Simulation summary

Experimentally, InBr (Cmcm) has a band gap of 2.13 eV (an indirect exciton gap, at 2 K, by wavelength-modulated absorption, on a single crystal). Within HSE06@PBE, InBr [Cmcm] (+1% uniaxial strain along [100]) is found to have a computed band gap of 1.43 eV.

In experiments on unstrained TiS2 (C6, P-3m1), the optical gap is 0.7 eV (298 K, Ti1+xS2, x near 0). TiS2 [P-3m1] (on the lattice of SnS2) was studied in hybrid DFT (HSE06), where its computed band gap equals 1.05 eV.

TiGe3C4 [P3m1] was studied in DFT (LDA), where its computed band gap equals 1.02 eV.

AlBN2 [P3m1] was studied in TASK, where its computed band gap equals 5.58 eV.

the indium gallium arsenide In2GaAs3 [P63mc] was studied in PBE0, where its computed band gap equals 0.36 eV.

In the lab, PbS (Fm-3m) shows a band gap of 0.41 eV (cubic, 298 K). Within DFT-PBE, rock-salt PbS is found to have a computed band gap of 0.50 eV.

Experiment gives LaAlO3 (R-3c) a band gap of 5.6 eV (single crystal, optical measurement). Within RPBE, cubic LaAlO3 [Pm-3m] is found to have a computed band gap of 3.64 eV.

BaSrZrTiO6 [Pmmm] (pressure: 4 GPa) was studied in DFT-PBE, where its computed band gap equals 2.29 eV.

Within PBE+D3(BJ), Ga4Te2SeS [P3m1] is found to have a computed band gap of 0.48 eV.

BaPbTi2O6 [Amm2] (at 6 GPa) was studied in hybrid DFT (HSE06), where its computed band gap equals 3.23 eV.

Within DFT (r2SCAN), W2MoSi6 [C2/m] (+1% biaxial strain in the (010) plane) is found to have a computed band gap of 0.00 eV.

Within DFT-PBEsol, the sodium cobalt zirconium fluoride NaCoZr2F11 [C2/m] ([010] axis strained uniaxially by -1%) (remark: doubtful) is found to have a computed band gap of 0.00 eV.